First-principles data

Task: estimate the HSE06 with spin-orbit coupling where it matters, over all directions result for rhombohedral In6TeO12 in R-3.
Answer: electron effective mass 0.23 m₀

Q: What does the study of a defect (r2SCAN, against HSE06's band edges) give for a substitutional titanium impurity at the silver site (Ti_{Ag}) in orthorhombic Ag3SbS4 in Pmn21?
A: The ΔE_f of the defect at midgap under optimal growth conditions for its formation is 1.84 eV.

Q: What does r²SCAN give for phosphorus at an interstitial site (P_{i}) in L12 ScAl3 (remark: with the framework broken)?
A: The binding energy for single-P insertion is -1.88 eV.

Task: estimate the r²SCAN result for monoclinic LaCuS3 in P21.
Answer: net spin moment 0.0 μB per atom

Q: What does r²SCAN give for interstitial Mg in Ga4SnSb2Te in I-42m?
A: The Δμ_tot of the cell upon incorporation of a single Mg atom is 0.00 μB.

Q: What does DD-r2SCANH with spin-orbit coupling give for 2H-MoS2 in P63/mmc?
A: The computed band gap is 1.4 eV.

Q: What does the study of a defect (r2SCAN, against HSE06's band edges) give for cobalt at an interstitial site (Co_{i}) in orthorhombic SnWO4 in Pnna?
A: The ΔE_f of the defect at midgap under optimal growth conditions for its formation is 0.61 eV and the interstitial formation energy at mid-gap (elemental reference) is 0.61 eV.

Task: estimate the the study of doping limits (r2SCAN+rVV10, against HSE06's band edges) result for monoclinic CsAlSe2 in C2/c.
Answer: n-type doping limit below the conduction band minimum 0.33 eV and p-type doping limit above the VBM -0.53 eV

Q: What does r2SCAN, against HSE06's band edges give for a substitutional hafnium impurity at the vanadium site (Hf_{V}) in monoclinic Ca7V3N9 in P21/m?
A: The acceptor charge transition level referenced to the VBM is 0.28 eV, the ionisation energy of the defect's deepest level with respect to the closer band edge is 0.28 eV, the defect emission peak energy is 0.59 eV and the classical capture barrier height in the configuration coordinate diagram is 0.24 eV.

Task: estimate the r2SCAN+U result for monoclinic NaV2O4 in C2/c.
Answer: volume per atom 12 A^3/atom
In experiments on it, the volume is 11.58 Å³/atom (293 K, diffraction).

Q: What does HSE06 give for pseudocubic Si3P4 in P-43m?
A: The Heyd–Scuseria–Ernzerhof (HSE06) bulk modulus B is 79 GPa, the modulus of rigidity from HSE06 is 64 GPa and the elastic modulus E at the HSE06 level is 150 GPa.

Q: What does r²SCAN give for orthorhombic MnNiP2 in Pmc21?
A: The volume per atom is 12 A^3/atom.

Q: What does PBEsol give for monoclinic Ca2NiGe2 in C2/m?
A: The volume per atom is 20 A^3/atom.

Task: estimate the r²SCAN result for trigonal SnB2O3F2 in P31m.
Answer: enthalpy of formation -2.5 eV atom⁻¹

Q: What does r²SCAN give for BiInS3 in Cmc21?
A: The optical dielectric constant calculated with r2SCAN is 8.05.

Task: estimate the HSE06 result for orthorhombic SrCd3O4 in Cmmm.
Answer: computed E_g^dir 1.43 eV and computed fundamental gap including spin–orbit effects 1.42 eV